Computed values

When RbICl2 (Pnma) is measured, the formation enthalpy is -491.3 kJ/mol (powder, reaction calorimetry with aqueous silver nitrate). According to MACE-MPA-0 (machine-learned potential), rubidium dichloroiodate in P6_3/mmc has an enthalpy of formation of -1.3 eV atom⁻¹.

According to HSE06 hybrid DFT, Ni2ZnSn4 in R-3m (remark: doubtful: it includes the strain energy of another functional's geometry) has an enthalpy of formation of -0.2 eV atom⁻¹.

At the MS1 level, PdO2F2 in P-1 (remark: doubtful: it includes the strain energy of another functional's geometry) shows an enthalpy of formation of -0.8 eV atom⁻¹.

At the r2SCAN meta-GGA level, Sc3Sb2Te in C2/m (C2/m ordering) shows an enthalpy of formation of -1.2 eV atom⁻¹.